DFT results

1. InSnF7 (space group P-1): r2SCAN+rVV10 net moment 0.00 μB/atom
2. WSe3Cl (space group P-1), (111) surface plane: r2SCAN+rVV10 surface energy 0.35 J/m2
3. La2MgNi2 (space group P4/mbm): DFT (r2SCAN) density 6.15 g/cm³, energy above competing phases -6 meV/atom, cohesive energy 4.02 eV/atom, states at Fermi level 0.71 per eV per atom
4. In2O3: In2O3 with 1 Al, 1 N and 2 H added, and 1 In removed, in charge state −1, structure 3f11c4: PBEsol energy from the start -2.89 eV
5. Cd MOF-74 with Ni on 3 of six sites and F on its rings: the DFT code (rVV10) binding of PH3 95.8 kJ/mol, density 1.44 g/cm³, largest sphere that passes 10 Å
6. AuInCl6 (space group C2), spin-restricted: r2SCAN+rVV10 energy of formation -0.92 eV/atom
7. KYb3Si5 (space group Cmcm): r2SCAN+rVV10 density 5.82 g/cm³, cohesive energy 4.06 eV/atom, states at Fermi level 0.59 per eV per atom
8. Cr2UO9 (space group P-1), (110) surface plane: r2SCAN+rVV10 semilocal ionisation energy 8.48 eV, semilocal electron affinity 6.39 eV
9. LaYRu4 (space group P-3m1), (0001) surface plane: DFT-PBE work function 2.38 eV
10. KNa2AlH6 (space group R3), element: Na, temperature: 600, vacancies: 2: PET-MAD corrected by r2SCAN, by classical dynamics activation energy of Na's diffusion with 2% of its sites empty, in dynamics under a potential corrected by DFT 0.40 eV
11. ordered ZrTeI0.5Br0.5 (space group Pmn21): r2SCAN+rVV10 calculated band gap 0.00 eV
12. SiSeS (space group I212121), (011) surface plane, same orientation, cut at a different position: r2SCAN+rVV10 surface energy 0.89 J/m2
13. Ho2IrPt (space group P4/mmm): DFT (r2SCAN) energy of formation -1.15 eV/atom
14. diamond (C) containing 10^19 B atoms/cm³ after growth at 1700 °C: r2SCAN (remark: an upper limit) log10 of the compensating charge per cm³ 12
15. layer of wurtzite-phase SiC 20 micrometres thick containing 3 × 10¹⁵ dopants per cubic centimetre: Golden-rule ionisation rates on PBE orbitals with energies corrected to HSE06 holes' ionisation threshold 4.75 eV
16. lead metastannate (PbSnO3) (space group R-3): hybrid DFT (HSE06) calculated least direct gap 4.23 eV; vs experiment: PbSnO3 (Fd-3m): band gap 2.8 eV (powder, UV-vis diffuse reflectance)